Calculated properties

MACE-MPA-0 (machine-learned potential) predicts that Sc3GaAs4 (P3m1) (on the lattice of In3GaAs4) has a shear modulus (Hill average) of 11.98 GPa, a Young's modulus (Hill average) of 33.50 GPa, an elastic constant C11 of 71.85 GPa, an elastic constant C12 of 44.10 GPa, an elastic constant C13 of 48.38 GPa and an elastic constant C33 of 68.56 GPa.
MACE-MPA-0 (machine-learned potential) predicts that SiZrO4 (P-4m2) has a volume of 11 Å³/atom. Experiment gives SiZrO4 (I41/amd) a volume of 10.95 Å³/atom (diffraction).
PBE+D3(BJ) predicts that YAlB$_{2}$N$_{4}$ (No. 156) has a volume of 10 Å³/atom.
Tersoff (force field) predicts that GeSi$_{3}$ (No. 156) (+1.5% equibiaxial strain in (0001)) has a lowest optical phonon at the zone centre (negative if imaginary) of 140.6 cm⁻¹.
EAM (force field) predicts that CoAl5 (R-3c) (remark: without LO-TO splitting) has a top optical phonon of 314 cm-1.
PBE+D3(BJ) gives MgZnO$_{2}$ (No. 156) a volume of 12 Å³/atom.
PBEsol predicts that HfP2S6 (Fdd2) has a hole mass (harmonic mean over directions) of 1.495 m_e.
HSE06 predicts that Mn2AsBr (P3m1, No. 156) (at a pressure of 2 GPa) has a net moment of 0.0 μB/atom.
WC predicts that MnP-type platinum monosilicide has a volume of 15 Å³/atom. Experiment gives it a volume of 14.95 Å³/atom (diffraction).
PBEsol predicts that Ta2NbW3 (Cmmm) (+2% biaxial strain in the (001) plane) has a density of states within about 0.2 eV of the Fermi level of 0.699 states/eV per atom, an energy relative to the unstrained cell of 14.03 meV/atom and a mean in-plane stress, positive in tension of 6.741 GPa.
r2SCAN gives BaPbHf$_{2}$O$_{6}$ (No. 123) (-1.6% equibiaxial strain in (001)) a strain normal to the (001) plane of 0.895 %.
LDA predicts that zirconium(IV) telluride (No. 64) has an energy of formation of -0.9 eV/atom. Measurements on ZrTe2 (P-3m1) find a formation enthalpy of -294.1 kJ/mol (powder, 298.15 K, fluorine combustion calorimetry).
PBE predicts that WMo$_{3}$S$_{8}$ (No. 187) has a mean electron mass of 0.59 m_e.
PBEsol predicts that SnSi$_{4}$C$_{5}$ (No. 119) (at 15 GPa) (remark: doubtful) has a static permittivity of 11.
PET-OMat-S (machine-learned potential) gives Cu3Al2 (C2/m) (+0.5% biaxial strain in the (001) plane) a volume of 13 Å³/atom.
optB88-vdW predicts that Mg$_{3}$SSe$_{2}$ (No. 119) has an energy of formation of -1.5 eV/atom.
PBEsol+SOC gives fluorite cadmium difluoride (No. 225) (-1.5% [110] uniaxial strain) (remark: doubtful) a hole mass (harmonic mean over directions) of 2.793 m_e.
r2SCAN predicts that CdZnSSe (No. 156) has a lowest optical phonon at the zone centre (negative if imaginary) of 48.02 cm⁻¹.
PBEsol gives HgCd$_{3}$S$_{2}$Se$_{2}$ (No. 156) (+2% equibiaxial strain in (0001)) a lattice constant a of 4.310 Å, a lattice constant c of 13.54 Å, a density of 5.792 g/cm³, a mean distance to the nearest neighbour of 2.587 Å, a shortest distance from Hg to its first shell of neighbours of 2.568 Å and a longest distance from Hg to its first shell of neighbours of 2.592 Å.
r2SCAN gives LiSrZrNbO$_{6}$ (No. 216) a mean electron mass of 0.51 m_e.
MS2 gives CuVOTe (No. 129) (+1% equibiaxial strain in (001)) a density of states within about 0.2 eV of the Fermi level of 0.284 states/eV per atom, a spin polarisation near the Fermi level of 66.71 % and a largest spin moment on one atom of 1.985 μB.
PET-MAD-S 1.6 (machine-learned potential) predicts that GaAl$_{2}$N$_{3}$ (No. 156) (P3m1 chemical order, 33% hetero-pairs) has an energy of formation of -1.3 eV/atom.
MACE-MPA-0 (machine-learned potential) predicts that Ba2ZrSnO6 (P4/mmm) has a shear modulus (Hill average) of 82.25 GPa, a Young's modulus (Hill average) of 206.5 GPa, an elastic constant C11 of 259.4 GPa, an elastic constant C12 of 78.09 GPa, an elastic constant C13 of 80.84 GPa and an elastic constant C33 of 267.4 GPa.
PBEsol gives HfTa$_{3}$C$_{4}$ (No. 221) (in the Ta$_{3}$NbC$_{4}$ lattice) a density of states within about 0.2 eV of the Fermi level of 0.272 states/eV per atom.
LDA predicts that YScGaN3 (Imm2) (on the lattice of YScInN3) has a mean distance to the nearest neighbour of 2.207 Å and a mean distance from the Ga site to its 6 nearest neighbours of 2.306 Å.
PBEsol predicts that HfCoIr$_{2}$Si$_{4}$ (No. 6) has a volume of 14 Å³/atom.
PBEsol gives calcium diiodide (No. 58) an energy of formation of -1.8 eV/atom. As measured, CaI2 (P-3m1) has a formation enthalpy of -535.9 kJ/mol (298 K).
r2SCAN gives CrN (Fm-3m) (on the lattice of NbN) (remark: doubtful) a density of states within about 0.2 eV of the Fermi level of 0.109 states/eV per atom.
PBEsol predicts that In$_{3}$AlP$_{2}$As$_{2}$ (No. 8) (+2% equibiaxial strain in (001)) has a hole mass (harmonic mean over directions) of 0.087 m_e, an energy relative to the unstrained cell of 6.520 meV/atom and a mean in-plane stress, positive in tension of 2.040 GPa.
LDA gives MoW$_{2}$S$_{9}$ (No. 65) (at 4 GPa) a calculated band gap of 0.0 eV.
LDA predicts that Al$_{6}$Se$_{7}$ (No. 11) (remark: doubtful: it includes the strain energy of another functional's geometry) has an energy of formation of -0.7 eV/atom.
rev-vdW-DF2 predicts that CdGe$_{2}$I$_{6}$ (No. 164) has a mean electron mass of 0.63 m_e.